{"formula": "LaPI6", "sg": "R3", "case": "spin polarization neglected", "xc": "r2SCAN+rVV10", "theoretical least direct gap [eV]": 2.59}
{"formula": "Tl7V2O2Cl9", "sg": "Pmmm", "xc": "r2SCAN+U+rVV10", "energy of formation [eV/atom]": -1.35}
{"formula": "LiMnRuBr6", "sg": "P312", "xc": "r2SCAN+U+rVV10", "largest atomic moment [μB]": 4.53, "magnetisation [T]": 0.00, "lead of parallel spins over the best other order [meV per magnetic atom]": -1.5}
{"formula": "gamma-cobalt orthosilicate", "xc": "r2SCAN+U", "density [g/cm³]": 5.15, "energy above competing phases [meV/atom]": 25, "measured": "density = 5.173 g/cm³ (γ (spinel), 296 K, X-ray diffraction)"}
{"formula": "HBO2", "sg": "R3", "xc": "HSE06 hybrid DFT", "theoretical least direct gap [eV]": 8.66}
{"formula": "Cs2KOF", "sg": "C2/m", "xc": "r2SCAN meta-GGA", "density [g/cm³]": 3.99, "cohesive energy [eV/atom]": 2.99}
{"formula": "Mn6Fe3Se10", "sg": "C222", "case": "transition: Curie", "xc": "r2SCAN linear response, mean field", "mean-field Curie temperature by linear response [K]": 678}
{"formula": "beta-LuAlB4", "xc": "r2SCAN meta-GGA", "shear modulus [GPa]": 162, "Young's modulus [GPa]": 377}
{"formula": "ZnWO4", "sg": "P2/c", "xc": "G0W0 with spin-orbit coupling", "theoretical band gap [eV]": 4.49}
{"formula": "ScUO4", "sg": "I4_1/amd", "xc": "HSE06 hybrid DFT", "theoretical least direct gap [eV]": 2.65}
{"formula": "RbTaSe3", "sg": "P63mc", "xc": "HSE06 hybrid DFT", "theoretical band gap [eV]": 0.25}
{"formula": "(H3O)CoCl3", "sg": "R3c", "xc": "r2SCAN meta-GGA", "density [g/cm³]": 2.75, "energy above competing phases [meV/atom]": 39, "cohesive energy [eV/atom]": 3.23}
{"formula": "LiNbN2", "sg": "C2/c", "xc": "r2SCAN+rVV10", "volume [Å³/atom]": 10.1}
{"formula": "Sr3Tb2Si3O12", "sg": "Ia-3d", "xc": "r2SCAN meta-GGA", "remark": "4f moments left out", "net moment [μB/atom]": 0.00}
{"formula": "LiEu2RhN2", "sg": "Pmmm", "xc": "r2SCAN meta-GGA", "density [g/cm³]": 7.18, "energy above competing phases [meV/atom]": -10, "cohesive energy [eV/atom]": 4.30, "states at Fermi level [per eV per atom]": 0.78}
{"formula": "GdAcIr3Ga", "sg": "R3m", "xc": "r2SCAN meta-GGA", "energy of formation [eV/atom]": -0.72}
{"formula": "HfCuAl", "sg": "Imma", "xc": "r2SCAN meta-GGA", "density [g/cm³]": 9.43, "cohesive energy [eV/atom]": 5.02, "states at Fermi level [per eV per atom]": 0.55}
{"formula": "NaZn4Sb3", "sg": "P4/mmm", "xc": "DFT (PBE)", "density [g/cm³]": 5.23, "energy above competing phases [meV/atom]": 64, "cohesive energy [eV/atom]": 1.77, "states at Fermi level [per eV per atom]": 0.23}
{"formula": "K2AgAuCl6", "sg": "C2/m", "xc": "G0W0 with the Wannier-Mott model (from r2SCAN)", "remark": "with the Wannier-Mott model standing in for that equation", "theoretical optical gap by G0W0 and the Bethe-Salpeter equation [eV]": 0.91}
{"formula": "EuPS3", "sg": "P21/c", "xc": "DFT (PBE)", "theoretical least direct gap [eV]": 0.57}
{"formula": "Cs4PdPb4", "sg": "P4_2/n", "xc": "HSE06 hybrid DFT", "theoretical least direct gap [eV]": 0.78}
{"formula": "K4Tl2SCl4", "sg": "P4/mnc", "xc": "DD-r2SCANH with spin-orbit coupling", "theoretical band gap [eV]": 3.03}
{"formula": "Cs2AgCuF6", "sg": "Fm-3m", "xc": "HSE06 hybrid DFT", "theoretical least direct gap [eV]": 2.49, "density [g/cm³]": 5.33}
{"formula": "Ac2NiCoO6", "sg": "Fm-3m", "xc": "r2SCAN+U", "density [g/cm³]": 9.28, "energy above competing phases [meV/atom]": -7, "states at Fermi level [per eV per atom]": 0.01}
{"formula": "zhangpeishanite (barium fluorochloride)", "xc": "HSE06 hybrid DFT", "theoretical band gap [eV]": 6.81}
{"formula": "LuGaAl", "sg": "Pnma", "case": "spin polarization neglected", "xc": "r2SCAN meta-GGA", "volume [Å³/atom]": 19.2}
{"formula": "FeHfF6", "sg": "Immm", "xc": "r2SCAN+U", "volume [Å³/atom]": 16.8}
{"formula": "TmNiIn", "sg": "P-62m", "xc": "r2SCAN meta-GGA", "density [g/cm³]": 9.85, "energy above competing phases [meV/atom]": 8, "states at Fermi level [per eV per atom]": 0.85}
{"formula": "RuZn3", "sg": "Pm-3m", "xc": "r2SCAN meta-GGA", "volume [Å³/atom]": 13.3, "measured": "RuZn3 (I4/mmm): volume = 13.80 Å³/atom (293 K, diffraction)"}
{"formula": "Ca4YO(BO3)3 (yttrium calcium oxyborate)", "sg": "Cm", "xc": "r2SCAN meta-GGA", "density [g/cm³]": 3.29, "energy above competing phases [meV/atom]": 2, "cohesive energy [eV/atom]": 6.54, "measured": "density = 3.269 g/cm³"}
{"formula": "RbAu2Br6Cl", "sg": "Cc", "case": "gap: HSE06, wavelength: 589, thickness: 500", "xc": "r2SCAN+rVV10 with independent particles and HSE06's gap, where absorption reaches 1 per μm", "remark": "by direct transitions alone, 0.10 eV above the indirect gap", "photon energy at which absorption reaches 1 per μm [eV]": 1.73}
{"formula": "CsKFe2O4", "sg": "I-4", "case": "transition: Curie", "xc": "r2SCAN fit to orders, Monte Carlo", "Curie temperature by the fit to orders [K]": 1158}